compound; symmetry; case; functional; remark; result; lab value
1T-PdSe2; -; at 20 GPa; BLYP; -; lowest optical phonon at the zone centre (negative if imaginary) 109.6 cm⁻¹; -
W3TiTa; I4mm; -; DFT-LDA; -; energy of formation -0.1 eV per atom; -
Ca3GaO; Pm-3m; -; DFT (PBEsol); -; "density of states within about 0.2 eV of the Fermi level 0.737 states/eV per atom; Drude plasma energy (mean over directions) 3.492 eV; resistivity times mean free path, ρλ (mean over directions) 15.31 10⁻¹⁶ Ω m²"; -
B3N2As; R32; -; r2SCAN+rVV10; -; "density 2.834 g/cm³; mean distance to the nearest neighbour 1.548 Å; lattice constant a 4.418 Å; lattice constant c 28.16 Å; mean distance from the As site to its 3 nearest neighbours 2.016 Å"; -
Hg4CdTe5; R3m; -; Stillinger-Weber (force field); without LO-TO splitting; top optical phonon 198 cm⁻¹; Hg0.8Cd0.2Te (alloy, F-43m): highest zone-centre phonon 153.7 cm⁻¹ (film, 30 K, far-infrared reflectivity)
rock-salt NaF; Fm-3m; +3% biaxial strain in the (111) plane; DFT-LDA; -; volume 12 Å³ per atom; unstrained NaF (Fm-3m): volume 12.49 Å³/atom (341 K, diffraction)
Al2InNAs2; Imm2; -1.5% biaxial strain in the (100) plane; SOGGA; -; volume 19 Å³ per atom; -
ZnCdTl2F6; Fm-3m; -; HSE06 hybrid DFT; -; "density 7.335 g/cm³; mean distance to the nearest neighbour 2.270 Å; lattice constant a 8.593 Å; mean distance from the Tl site to its 12 nearest neighbours 3.039 Å"; -
WZr2N3; P-3m1; -; DFT-LDA; -; volume 11 Å³ per atom; -
Heusler MnCo2Si; Fm-3m; +4.5% biaxial strain in the (110) plane; BLYP; -; lowest optical phonon at the zone centre (negative if imaginary) 165.2 cm⁻¹; -
GaPtHf; P-6m2; -; r2SCAN meta-GGA; -; calculated band gap 0.0 eV; -
MoW3SO7; Pm; -; HSE06+D3(BJ); -; calculated band gap 1.2 eV; -